DFT results

With r²SCAN+rVV10, we obtain for C18H12N2S2 (C2) a mean electron effective mass of 4.30 m_e.

With r²SCAN+rVV10, we obtain for Au2Cs4HBr (P2/m) a mean electron effective mass of 0.68 m_e.

Calculations on MnCa3O4 (Cmmm) with r²SCAN+U yield a mean electron effective mass of 0.84 m_e.

Experimentally, Bi2O2Se (I4/mmm) has an electron mass of 0.13 m_e (in the basal plane, Shubnikov-de Haas oscillations). Calculations on Bi2O2Se (C2/c) with r²SCAN+rVV10 yield a mean electron effective mass of 0.30 m_e.

With r²SCAN+rVV10, we obtain for TcCs2ICl5 (I4mm) a mean electron effective mass of 10.00 m_e.

With r2SCAN meta-GGA, we obtain for VPaO5 (C2/c) a mean electron effective mass of 4.70 m_e.

Calculations on BeSb2O6 (P42/mnm) with r2SCAN meta-GGA yield a mean electron effective mass of 0.32 m_e.

With r2SCAN meta-GGA, we obtain for TaPuN3 (Pnma) a mean electron effective mass of 2.10 m_e.

Calculations on La2GeTaN5 (Cmc21) with r2SCAN meta-GGA yield a mean electron effective mass of 0.49 m_e.

Calculations on BaPr2PtO5 (P4/mbm) with r2SCAN meta-GGA yield a mean electron effective mass of 0.72 m_e.

Calculations on RbUBr5 (C2/c) with r²SCAN+U yield a mean electron effective mass of 39.00 m_e.

With r²SCAN+rVV10, we obtain for ScBr2Cl (C2/m) a mean electron effective mass of 2.60 m_e.

Calculations on Mo3Zn2O8 (P63mc) with r²SCAN+U yield a mean electron effective mass of 8.70 m_e.

Calculations on RhIrB2O6 (R-3) with r2SCAN meta-GGA yield a mean electron effective mass of 3.30 m_e.

With r²SCAN+rVV10, we obtain for PdAg2Rb2Cl6 (C2/m) a mean electron effective mass of 3.70 m_e.

With r²SCAN+U, we obtain for ScNiAg2F7 (Imm2) a mean electron effective mass of 0.61 m_e.